DFT results

According to LDA, ordered Sc₀.₆In₀.₄N (C2/m) (remark: doubtful: it includes the strain energy of another functional's geometry) has a heat of formation of -1.41 eV per atom.
According to r²SCAN+rVV10, BiSnSbTe₄ (C2/m) has a heat of formation of -0.23 eV per atom.
Experiment gives SiO2 (quartz α) a formation enthalpy of -910.9 kJ/mol. At the PBE+D3 level, SiO2 (P6222) (remark: doubtful: it includes the strain energy of another functional's geometry) shows a heat of formation of -2.83 eV per atom.
At the PET-OMAD-S (machine-learned potential) level, Nb₃N₅ (Cmcm) shows a heat of formation of -0.99 eV per atom.
According to SevenNet-0 (machine-learned potential), cubic HfRb₂I₆ has a heat of formation of -1.37 eV per atom.
When GaP (F-43m) is measured, the formation enthalpy is -102 kJ/mol (cubic). According to PBE+D3, 3C-gallium(III) phosphide (remark: doubtful: it includes the strain energy of another functional's geometry) has a heat of formation of -0.44 eV per atom.
At the PBE+D3(BJ) level, a 2D sheet of Y₂GeI₂ (R3̄m) (1-layer-thick film) shows a heat of formation of -1.41 eV per atom.
At the r2SCAN level, ordered Si₀.₅Ge₀.₅S₂O₆ (P1̄) shows a heat of formation of -1.53 eV per atom.
According to PBEsol, Co₂Zr₂Mg₃Ba₂ (P2/m) (remark: doubtful: it includes the strain energy of another functional's geometry) has a heat of formation of 0.12 eV per atom.
At the PBEsol level, BiNaSSe (R3m) shows a heat of formation of -0.75 eV per atom.
At the PBE level, ordered GaP₀.₂As₀.₈ (R3m) shows a heat of formation of -0.36 eV per atom.
According to MACE-MPA-0 (machine-learned potential), InAlAsSb (P3m1) has a heat of formation of -0.23 eV per atom.
According to PBEsol, BaS3 (P-421m) has a heat of formation of -1.17 eV per atom.
According to r2SCAN, ordered Mg₀.₇₅Zn₀.₁₂₅Cd₀.₁₂₅S (P1̄) has a heat of formation of -1.42 eV per atom.
At the AM05 level, NbZrHfVO₈ (I4̄) (remark: doubtful: it includes the strain energy of another functional's geometry) shows a heat of formation of -3.08 eV per atom.
According to PET-OMAD-S (machine-learned potential), a 2D sheet of ordered Mg₀.₂₅Cd₀.₇₅I₂ has a heat of formation of -0.84 eV per atom.
According to r²SCAN+D3(BJ), HfSn2S2Se4 (Cm) has a heat of formation of -0.83 eV per atom.
At the SevenNet-0 (machine-learned potential) level, ordered SnAs₀.₂₅P₀.₇₅ (Pm3̄m) shows a heat of formation of -0.04 eV per atom.
At the PET-OMat-S (machine-learned potential) level, Al₃In₃P₃Sb₂As (Pmm2) shows a heat of formation of -0.27 eV per atom.
At the PET-MAD-S 1.6 (machine-learned potential) level, Ga₅W₂ (P4/mbm) shows a heat of formation of 0.05 eV per atom.
According to PET-OMat-S (machine-learned potential), Cd₁₂Se₉Te₂S (Cm) has a heat of formation of -0.59 eV per atom.
At the PBEsol level, ordered Ta₀.₅Nb₀.₅Ru (P4/mmm) shows a heat of formation of -0.25 eV per atom.
At the LDA level, Co2NiSi6 (P-3m1) (remark: doubtful: it includes the strain energy of another functional's geometry) shows a heat of formation of -0.58 eV per atom.
As measured, ZrMn2 (P63/mmc) has a formation enthalpy of -74.1 kJ/mol (powder, high-temperature direct synthesis calorimetry). At the SevenNet-0 (machine-learned potential) level, C14 ZrMn2 (P63/mmc) shows a heat of formation of -0.20 eV per atom.
According to LDA, SnTaS₄ (P2/m) (remark: doubtful: it includes the strain energy of another functional's geometry) has a heat of formation of -0.80 eV per atom.
At the r2SCAN level, HfTiC (Cmmm) shows a heat of formation of -0.77 eV per atom.
According to LAK, InGaO₃ (R3c) (remark: doubtful: it includes the strain energy of another functional's geometry) has a heat of formation of -2.06 eV per atom.
According to r²SCAN+rVV10, a 2D sheet of zinc tungstate (C2/c) (1-layer-thick film) has a heat of formation of -2.07 eV per atom.
At the PBE level, Y2Re4Si2BC (C2/m) shows a heat of formation of -0.47 eV per atom.
According to PBE, CoIrSi₂ (P2₁) (remark: doubtful: it includes the strain energy of another functional's geometry) has a heat of formation of -0.54 eV per atom.
At the revPBE level, PtHfSi (Pnma) (remark: doubtful: it includes the strain energy of another functional's geometry) shows a heat of formation of -1.04 eV per atom.
At the PBE level, Si₃CSn₂ (Imm2) (remark: doubtful: it includes the strain energy of another functional's geometry) shows a heat of formation of 0.47 eV per atom.